First-principles data

Cd2Hg2SeSTe2 [Pmm2] (1 + 1 superlattice) was studied in PET-OMat-S (machine-learned potential), where its volume equals 32 Å³/atom.

Within PBEsol, cubic caesium lead fluoride [Pm-3m] is found to have a volume of 23 Å³/atom. Experimentally, it has a volume of 21.77 Å³/atom (diffraction).

SnGeSi4 [I-4m2] (1 + 1 superlattice) was studied in PET-OMat-S (machine-learned potential), where its volume equals 23 Å³/atom.

Within PBEsol, ordered CdTe0.5Se0.5 [P63mc] is found to have a volume of 31 Å³/atom.

lead bromide chloride [P-421m] (2 + 2 superlattice) was studied in PBE, where its volume equals 37 Å³/atom.

Li6O2BrCl [P4/mmm] (1 + 1 superlattice) was studied in r2SCAN, where its volume equals 12 Å³/atom.

Cu2OS [P-4m2] was studied in MACE-MPA-0 (machine-learned potential), where its volume equals 14 Å³/atom.

ordered PdSn0.5Ge0.5 [Pmn21] was studied in LDA, where its volume equals 17 Å³/atom.

Within r2SCAN, PdCuInBi [P3m1] is found to have a volume of 21 Å³/atom.

Al2LaSbO6 [P4/mmm] (1 + 1 superlattice) was studied in r2SCAN, where its volume equals 11 Å³/atom.

Within r2SCAN, PbSnSSe [R3m] is found to have a volume of 27 Å³/atom.

PdPtGeSi [Pm] (1 + 1 superlattice) was studied in PBE, where its volume equals 16 Å³/atom.

Within MACE-MPA-0 (machine-learned potential), hcp titanium is found to have a volume of 17 Å³/atom. Measurements on it find a volume of 17.64 Å³/atom (diffraction).

Within SevenNet-0 (machine-learned potential), Li2SrTaNbO7 [I4mm] (1 + 1 superlattice) is found to have a volume of 12 Å³/atom.

Within PBEsol, Nb6InPt [P-4m2] (2 + 2 superlattice) is found to have a volume of 17 Å³/atom.

TaNb5C6 [P-62m] was studied in SevenNet-0 (machine-learned potential), where its volume equals 11 Å³/atom.